Computed values

At the PBE0 level, Ga3AlAsSb3 (space group Pmm2) shows a computed minimum direct band gap of 1.535 eV. According to evGW0@r2SCAN, Cu2CdSiSeTe3 (space group Cm) (-3% uniaxial strain along [100], other dimensions held) has a computed minimum direct band gap of 1.058 eV. According to HSE06, Ge2Bi2STe4 (space group R3m) has a computed minimum direct band gap of 1.203 eV. According to WC, PtSO4 (space group I-4) has a computed minimum direct band gap of 1.761 eV. At the AM05 level, MgCdTe2 (space group P-4m2) (+2.4% biaxial strain in the (001) plane, other dimensions held) shows a computed minimum direct band gap of 1.280 eV. At the PBEsol level, MgScNO (space group P4/mmm) (at 7.5 GPa) shows a computed minimum direct band gap of 0.687 eV. At the QSGW level, CdI2-type HfS2 (-3% uniaxial strain parallel to [11-20]) shows a computed minimum direct band gap of 3.083 eV. At the optB88-vdW level, wurtzite CdS (space group P6_3mc) (+3% uniaxial strain parallel to [0001]) shows a computed minimum direct band gap of 0.877 eV. In experiments on unstrained CdS (P63mc), the band gap is 2.42 eV. According to SOGGA11-X, Ca3S2Te (space group P-3m1) has a computed minimum direct band gap of 4.751 eV. At the HSE06 level, NaSr2LaSe4 (space group P2/m) shows a computed minimum direct band gap of 2.281 eV. At the PBEsol level, MgTiSe3 (space group R-3) shows a computed minimum direct band gap of 0.558 eV. According to LDA, perovskite KZnF3 (space group Pm-3m) (-1.5% biaxial strain in the (001) plane) has a computed minimum direct band gap of 5.536 eV. According to DD-PBE0, MgAl2TiO6 (space group R3) has a computed minimum direct band gap of 6.248 eV. At the TPSS level, CdZn4Se5 (space group R3m) (fixed CdZn4S5 cell) shows a computed minimum direct band gap of 1.456 eV. Experimentally, Cd0.2Zn0.8Se (alloy, zincblende, F-43m) has a band gap of 2.37 eV (film, 300 K, spectroscopic ellipsometry). At the r2SCAN+D3(BJ)-ATM+SOC level, BaSe3 (space group Cmcm) shows a computed minimum direct band gap of 0.445 eV. In the lab, BaSe3 (P-421m) shows a smallest direct gap of 1.7 eV (powder, optical absorption edge). At the TASK level, CaTe (space group P6_3/mmc) (+0.5% uniaxial strain parallel to [1-100]) shows a computed minimum direct band gap of 3.151 eV.